First-principles data

compound, space group, system, functional, remark, result, measured
NiAgCu₂, P2/m, -, EAM (force field), without LO-TO splitting, top zone-centre optical mode 252 1/cm, -
antiperovskite Ca₃SnO, Pm3̄m, -, GGA-PBEsol, -, ΔHf -1.71 eV atom⁻¹, -
VTi₂GeSi₅, I4mm, -, PET-OMat-S (machine-learned potential), without LO-TO splitting, top zone-centre optical mode 320 1/cm, -
Zn₂Sc₂S₅, P3̄m1, -, r2SCAN meta-GGA, -, calculated bandgap 1.54 eV, -
AuSbSSe, Amm2, pressure: 1 GPa, GGA-PBE, -, cell volume per atom 22.2 A^3/atom, -
PdP₂, C2/c, -, PBE0, -, calculated Eg (direct) 1.956 eV, -
NaLaVO₄, I4mm, NM calculation, GGA-PBE, -, cell volume per atom 12.7 A^3/atom, -
ordered Ti₀.₂₅Zr₀.₇₅O₂, I4/mmm, -, r2SCAN meta-GGA, doubtful, hole eff. mass (directional harmonic avg.) 0.720 m0, -
Cu₂AuCl₃, P3̄m1, -, r2SCAN meta-GGA, -, cell volume per atom 17.9 A^3/atom, -
SrAl₂TiO₆, P4/mmm, -, GGA-PBEsol, -, ΔHf -2.70 eV atom⁻¹, -
AlBN₂, Amm2, pressure: 6 GPa, MACE-MPA-0+D3(BJ) (machine-learned potential), -, cell volume per atom 9.6 A^3/atom, -
pyrite-type SiO₂, Pa3̄, pressure: 8 GPa, HSE06@PBE, -, calculated Eg (direct) 6.420 eV, "SiO2 (P42/mnm) at ambient pressure: optical gap = 8.75 eV (single crystal, 290 K, optical absorption threshold)"